Formula & Symmetry & System & measured & Functional & Volume [Å³/atom] \\
\hline
Na$_{2}$SnS$_{3}$ & C2/c & - & - & r2SCAN & 21 \\
RbBiO2 & Ima2 & - & - & r2SCAN & 23 \\
RbScOF$_{2}$ & P4/mmm & - & - & r2SCAN & 15 \\
NiAuSn$_{2}$ & P6$_{3}$/mmc & spin polarization neglected & - & r2SCAN & 20 \\
PtAg & P4/mmm & - & - & r2SCAN & 16 \\
Lu$_{2}$ZrSb$_{2}$ & Pnma & - & - & r2SCAN+rVV10 & 26 \\
ZnSnSb2 & I-42d & - & - & r2SCAN & 32 \\
Cs$_{2}$CuScBr$_{6}$ & Fm-3m & - & - & r2SCAN & 31 \\
Sb$_{2}$TeSe$_{2}$ & R-3m & - & Sb2TeSe2 (R3m): volume = 28.79 Å³/atom (diffraction) & r2SCAN+D4 & 29 \\
SrMg$_{2}$N$_{2}$ & P-3m1 & - & - & r2SCAN & 14 \\
Sr$_{3}$CaTl$_{2}$N$_{2}$ & Amm2 & - & - & rev-vdW-DF2 & 25 \\
ZnGeS₂ & Pnma & - & - & r2SCAN & 22 \\
Hf2MoB2 & P4/mbm & - & - & PBEsol & 13 \\
MgZr$_{3}$P$_{4}$ & Pm-3m & - & - & r2SCAN & 19 \\
CsHg2Cl5 & I4/mcm & - & - & r2SCAN+rVV10 & 32 \\
ScSiB & P-6m2 & - & - & r2SCAN & 13 \\
PbSiO$_{4}$ & I4$_{1}$/amd & - & - & HSE06 & 11 \\
KCo$_{2}$P$_{2}$ & I4/mmm & - & - & r2SCAN+rVV10 & 17 \\
CsNbSe2S & Cmc21 & - & - & r2SCAN+rVV10 & 30 \\
V$_{2}$RhAl$_{2}$ & I4/mmm & - & - & r2SCAN & 14 \\
LiSb$_{3}$O$_{4}$Br$_{2}$ & Amm2 & - & - & r2SCAN & 18 \\
KH$_{2}$PO$_{3}$S & Cm & - & volume = 14.40 Å³/atom (293 K, diffraction) & r2SCAN & 14 \\
LiAg$_{2}$ & P6/mmm & - & - & r2SCAN & 18 \\
B33 HfPt & - & - & HfPt (Pm-3m): volume = 16.85 Å³/atom (diffraction) & r2SCAN & 19 \\
Y$_{2}$ONCl & I-4m2 & - & - & r2SCAN+D4 & 19 \\
SrCaSi & Pnma & - & volume = 30.63 Å³/atom (diffraction) & r2SCAN+rVV10 & 30 \\
Na$_{2}$Al$_{2}$O(BO$_{3}$)$_{2}$ & P312 & - & Na2Al2O(BO3)2 (P-31c): volume = 11.78 Å³/atom (diffraction) & r2SCAN & 12 \\
NaPO$_{3}$NH$_{3}$ & P6$_{3}$ & - & - & r2SCAN & 10 \\
cesium magnesium tribromide & #221 & - & - & r2SCAN+rVV10 & 31 \\
P$_{8}$O$_{19}$ & Pm & - & - & r2SCAN+rVV10 & 12 \\
ScFeGa$_{4}$Si & P4/mmm & - & - & r2SCAN & 16 \\
BeCrO4 & I-4 & - & - & r2SCAN & 15 \\